Calculated properties

Calculations on orthorhombic BaSn2O3 (space group Imma, #74) with DSH yield a calculated VBM–CBM gap of 1.7 eV. Calculations on rhombohedral Sr2AuP (space group R-3m, #166) with PBEsol+D3 (remark: doubtful: it relaxed to a cell whose proportions differ from the given one's by over 8%) yield a polycrystalline shear modulus in the Voigt-Reuss-Hill approximation of 14.66 GPa, a Young's modulus E in the Hill approximation of 37.36 GPa, a single-crystal elastic constant C11 of 76.20 GPa, a single-crystal elastic constant C12 of 20.81 GPa and a single-crystal elastic constant C13 of 34.17 GPa. In experiments on Pt (Fm-3m), the C44 is 77 GPa (extrapolated to 0 K), the Poisson's ratio is 0.39 (298 K), the longitudinal speed of sound is 3.96 km/s (polycrystal, 293 K), the transverse speed of sound is 1730 m/s, or 1.73 km/s (293 K) and the Debye temperature is 240 K (low-temperature value). With PBEsol, we obtain for cubic platinum (Pt) (space group Fm-3m, #225) a single-crystal elastic constant C44 of 78.39 GPa, a Poisson's ratio (Hill) of 0.394, a polycrystalline longitudinal sound velocity of 4.189 km/s, a speed of sound (shear waves, polycrystal) of 1.752 km/s and a Debye characteristic temperature from elastic data of 239.1 K. With PET-OMat-S (machine-learned potential), we obtain for tetragonal HfZrCuZn (space group P4mm, #99) a single-crystal elastic constant C44 of 55.11 GPa, a Poisson's ratio (Hill) of 0.375, a polycrystalline longitudinal sound velocity of 4.039 km/s, a speed of sound (shear waves, polycrystal) of 1.806 km/s and a Debye characteristic temperature from elastic data of 232.4 K. Calculations on Mg6InAl (space group Amm2) with r2SCAN yield a ρ of 2.767 g/cm3, a mean NN distance of 3.091 angstrom, an a of 5.023 angstrom, a cell length b of 6.348 angstrom, a c-axis length of 10.83 angstrom and a mean bond length between the In site and its 12 nearest neighbours of 3.132 angstrom. Calculations on Sr2Li2SSeF2 (space group P4mm) with EV93 yield a direction-averaged optical dielectric constant of 3.732, a long-wavelength index of refraction (isotropic average) of 1.932 and a birefringence n_∥ − n_⊥ relative to the optic axis of -0.111. Calculations on MgInZr8Au2 (space group I4/mmm) with HSE06 yield a formation energy from the elements of -0.3 eV/atom. Calculations on cubic WIr7 (space group Fm-3m, #225) with SevenNet-0 (machine-learned potential) yield a polycrystalline longitudinal sound velocity of 4.581 km/s, a speed of sound (shear waves, polycrystal) of 2.106 km/s and a Debye characteristic temperature from elastic data of 288.0 K. With PBE0-1/3+SOC, we obtain for monoclinic MgBe2SeS2 (space group Cc, #9) (+2.4% uniaxial strain along [001], other dimensions held) a calculated VBM–CBM gap of 5.1 eV. With HSE06, we obtain for Pb3Hg3S4Se2 (space group P3m1) a conduction-band effective mass of 0.19 m_e. With EAM (force field), we obtain for monoclinic Pt2AgAu (space group P2/m, #10) (+1% biaxial strain in the (001) plane) a strain-induced change in total energy of 2.465 meV/atom and a mean in-plane stress (negative in compression) of 2.467 GPa. With SevenNet-0 (machine-learned potential), we obtain for CoNi5 (space group P-62m) (on the lattice of CoPd5) (remark: without LO-TO splitting) a highest-frequency Γ mode without LO–TO splitting of 103 cm⁻¹. Calculations on tetragonal Ta2WMo (space group P4/mmm, #123) with PBEsol yield a cell volume per atom of 16 Å³ per atom. Calculations on monoclinic Ag2CdGeTe2Se2 (space group C2, #5) (-0.75% biaxial strain in the (100) plane) with r2SCAN yield a cell volume per atom of 29 Å³ per atom. Calculations on SrNiSi (space group P4/nmm) with HSE06 yield a bulk modulus B of 30 GPa. With HSE06, we obtain for rhombohedral Y2TeH4 (space group R-3m, #166) a calculated minimum direct energy gap of 2.162 eV, a polycrystalline shear modulus in the Voigt-Reuss-Hill approximation of 57.96 GPa, a Young's modulus E in the Hill approximation of 139.5 GPa, a single-crystal elastic constant C11 of 169.7 GPa, a single-crystal elastic constant C12 of 39.23 GPa and a single-crystal elastic constant C13 of 28.41 GPa. With SevenNet-l3i5 (machine-learned potential), we obtain for triclinic Ba4Si2Se3S5 (space group P1, #1) a cell volume per atom of 29 Å³ per atom. When unstrained CrIr3 (α', ordered Cu3Au type, Pm-3m) is measured, a = 3.801 Å. With r2SCAN, we obtain for CrIr3 (space group Pm-3m) (+3% uniaxial strain along [111]) an a of 3.834 angstrom, a ρ of 18.54 g/cm3, a mean NN distance of 2.680 angstrom, a distance from chromium to the closest atom in its first coordination shell of 2.680 angstrom, a maximum first-shell Cr–neighbour separation r_max of 2.742 angstrom and a ⟨ε_⊥⟩ of -0.434 %. Calculations on tetragonal Ba3Ti2O7 (space group I4/mmm, #139) with PBEsol (remark: doubtful) yield an orientationally averaged effective hole mass (harmonic average) of 1.226 m_e. With TPSS, we obtain for FrLiHgS2 (space group I-4m2) a cell volume per atom of 27 Å³ per atom. Calculations on tetragonal YZnSn2 (space group P4/nmm, #129) (-1% biaxial strain in the (001) plane) with TM yield a DOS within ~0.2 eV of E_F of 0.402 states/eV per atom. With r2SCAN, we obtain for rhombohedral Rb5CuSb2 (space group R-3m, #166) a conduction-band effective mass of 0.21 m_e. Calculations on orthorhombic V2Mn3Al (space group Cmmm, #65) (+1.6% uniaxial strain along [100], other dimensions held) with PBEsol+DMFT yield a largest screened d-shell local moment in the paramagnetic phase of 1.124 Bohr magnetons, a largest unscreened (instantaneous) d-shell local moment of 2.322 Bohr magnetons and a QP mass enhancement of 2.243. With r2SCAN, we obtain for tetragonal PtAl4 (space group I4/mmm, #139) a bulk modulus B of 121 GPa. With HSE06, we obtain for orthorhombic Rh2B (space group Pnnm, #58) a formation energy from the elements of -0.4 eV/atom. With PBEsol, we obtain for SrCa2Te3 (space group P-3m1) a formation energy from the elements of -1.7 eV/atom. With r2SCAN, we obtain for MnNiCu (space group I4mm) a cell volume per atom of 12 Å³ per atom. As measured, Ga2AlN3 (alloy, P63mc) has a band gap of 4.09 eV (film, photoluminescence peak). With GLLB-SC, we obtain for trigonal Ga2AlN3 (space group P3m1, #156) (+1.5% uniaxial strain along [0001]) a calculated VBM–CBM gap of 3.6 eV. With LDA, we obtain for tetragonal AsTe3 (space group P4/mmm, #123) a DOS within ~0.2 eV of E_F of 0.506 states/eV per atom and an average v_F of 13.00 10⁵ m/s. Calculations on triclinic Li2ReBr2Cl4 (space group P-1, #2) with rVV10 (remark: not the ground state; doubtful) yield a conduction-band effective mass of 1.94 m_e. With PBEsol, we obtain for Ba2BiNbO6 (space group C2/m) a formation energy from the elements of -2.6 eV/atom. Calculations on orthorhombic HZnOF (space group Pnma, #62) with vdW-DF-cx (remark: doubtful: it includes the strain energy of another functional's geometry) yield a formation energy from the elements of -1.7 eV/atom.